First-principles data

## monoclinic Na2CN2 [#12]
hybrid DFT (HSE06) results
calculated band gap: 4.52 eV

## orthorhombic SrI2 [#62]
DFT (r2SCAN) results
calculated band gap: 4.27 eV

## monoclinic LiGaAs2O7 [#5]
G0W0 with spin-orbit coupling results
calculated band gap: 6.16 eV

## monoclinic HgSH [#14]
evGW0 results
calculated band gap: 3.15 eV

## CoC6H2O4N2·4H2O [P-1]
hybrid DFT (HSE06) results
calculated band gap: 3.13 eV

## cubic Cu3AsS4 [#215]
DFT (r2SCAN) results
calculated band gap: 0.00 eV
observed: Cu3AsS4 (phase not stated): band gap = 1.24 eV (298 K)

## monoclinic Mg2GeSiN4 [#7]
r²SCAN+rVV10 results
calculated band gap: 4.06 eV

## orthorhombic ZnSnSbP [#24]
hybrid DFT (HSE06) results
calculated band gap: 0.51 eV

## tetragonal Ag2InGaTe4 [#82]
hybrid DFT (HSE06) results
calculated band gap: 1.13 eV
observed: AgGa0.5In0.5Te2 (alloy, I-42d): band gap = 1.12 eV (film, 295 K, optical absorption edge)

## monoclinic Mg2CdTe3 [#9]
G0W0 with spin-orbit coupling results
calculated band gap: 3.02 eV

## tetragonal SrTe2 [#140]
DFT (r2SCAN) results
calculated band gap: 0.56 eV

## brownmillerite Sr2In2O5 [Ima2]
GW (G0W0 from HSE06) results
calculated band gap: 3.23 eV

## cubic CaTiO3 [Pm-3m]
hybrid DFT (HSE06) results
calculated band gap: 3.41 eV
observed: CaTiO3 (Pnma): band gap = 3.6 eV (approximate)

## tetragonal Sc3MgCd4 [#139]
DFT (r2SCAN) results
calculated band gap: 0.00 eV

## monoclinic BaB2S4 [#9]
hybrid DFT (HSE06) results
calculated band gap: 3.68 eV

## NiAsO3 [P1]
hybrid DFT (HSE06) results
calculated band gap: 4.18 eV